First-principles data

According to r2SCAN, rhombohedral LiPd (No. 166) has a calculated band-gap energy of 0.0 eV.
According to PBE, rhombohedral ordered Al0.5In1.5O3 (No. 146) has a calculated band-gap energy of 1.8 eV.
According to vdW-DF-cx, WCr3O12 (Pm) has a calculated band-gap energy of 1.2 eV.
At the HSE03 level, a sheet of TiS2 (on the lattice of TiSe2) shows a calculated band-gap energy of 0.9 eV.
At the PBEsol level, trigonal ordered In0.5Ga0.5P0.5As0.5 (No. 156) shows a calculated band-gap energy of 0.3 eV.
At the TPSS level, Gd2S3-type Sc2O3 shows a calculated band-gap energy of 2.1 eV. Experimentally, Sc2O3 (Ia-3) has a band gap of 5.7 eV.
At the HSE06@PBE level, tetragonal KNbF6 (No. 132) shows a calculated band-gap energy of 8.2 eV.
At the PBE0 level, trigonal HgCd2S2Se (No. 156) shows a calculated band-gap energy of 1.6 eV.
At the rSCAN level, PbHfO3 (P4mm) (+1.6% uniaxial strain along [001], other dimensions held) shows a calculated band-gap energy of 2.7 eV. In the lab, unstrained PbHfO3 (perovskite, Pbam) shows a band gap of 3.4 eV (optical measurement).
At the GLLB-SC level, tetragonal CdZrO2Br2 (No. 99) shows a calculated band-gap energy of 3.4 eV.
At the RPBE level, trigonal Ga3PAsSb (No. 156) shows a calculated band-gap energy of 0.0 eV.
At the PBEsol level, Nb2O5 (Pmmn) shows a calculated band-gap energy of 2.2 eV. Experiment gives Nb2O5 (amorphous) a band gap of 3.4 eV.
According to HSE06, ScPb2AsS6 (Fm-3m) has a calculated band-gap energy of 0.0 eV.
According to r2SCAN, a sheet of BiTeI (-1% biaxial strain in its plane) has a calculated band-gap energy of 1.9 eV.
According to PBEsol, rhombohedral In2O3 (No. 167) (at 15 GPa) has a calculated band-gap energy of 1.6 eV. Experiment gives In2O3 (corundum (α), R-3c) at ambient pressure an optical gap of 3.7 eV.
At the PBE level, orthorhombic Co3RuSi8 (No. 65) (at 4 GPa) shows a calculated band-gap energy of 0.0 eV.